Calculated properties

With DFT (LDA), we obtain for TaNbO5 (space group Pm, #6) (+2% [001] uniaxial strain) a volume per atom of 13 Å³ per atom.

With PBE+D3(BJ), we obtain for AlPO4 (space group I-42m) a volume per atom of 12 Å³ per atom. Experimentally, AlPO4 (P3121) has a volume of 12.89 Å³/atom (diffraction).

With PBE+D3(BJ), we obtain for AlB5As6 (space group Amm2, #38) a volume per atom of 19 Å³ per atom.

Calculations on TaSbS5 (space group I4mm) with SevenNet-l3i5 (machine-learned potential) yield a volume per atom of 39 Å³ per atom.

Calculations on WMoGeSi3 (space group Amm2, #38) with DFT (r2SCAN) yield a volume per atom of 14 Å³ per atom.

With GFN1-xTB (tight binding), we obtain for Ga5Al2NAs6 (space group Cm, #8) (remark: doubtful) a volume per atom of 22 Å³ per atom.

Calculations on Hf2CN (space group C2/m) (C2/m order) with SevenNet-l3i5 (machine-learned potential) yield a volume per atom of 12 Å³ per atom.

Calculations on AgIn (space group R-3m) with DFT (PBEsol) yield a volume per atom of 20 Å³ per atom.

With DFT (PBEsol), we obtain for GaAlCO (space group P63mc, #186) a volume per atom of 11 Å³ per atom.

Calculations on Co2Cu3 (space group R-3m, #166) (biaxially strained by -0.5% in the (0001) plane) with DFT (PBE) yield a volume per atom of 11 Å³ per atom.

Calculations on MgCu4Sn (space group F-43m) (at 16 GPa) with RPBE+D3 yield a volume per atom of 13 Å³ per atom.

With SevenNet-l3i5 (machine-learned potential), we obtain for HfSnO2S2 (space group Cmmm, #65) (pressurized to 16 GPa) a volume per atom of 15 Å³ per atom.

With DFT (PBEsol), we obtain for delta′-Ti2N (biaxially strained by -1.5% in the (100) plane) a volume per atom of 12 Å³ per atom. In experiments on unstrained Ti2N (I41/amd), the volume is 12.58 Å³/atom (diffraction).

Calculations on CoNi5O6 (space group P-3m1, #164) with rigid-ion Morse (force field) yield a volume per atom of 9 Å³ per atom.

With DFT (PBEsol), we obtain for KI3 (space group I4/mmm, #139) a volume per atom of 41 Å³ per atom.

With DFT (LDA), we obtain for In2Ge2O7 (space group Fd-3m) (+2% biaxial strain in the (001) plane) a volume per atom of 11 Å³ per atom. As measured, unstrained In2Ge2O7 (C2/m) has a volume of 12.54 Å³/atom (diffraction).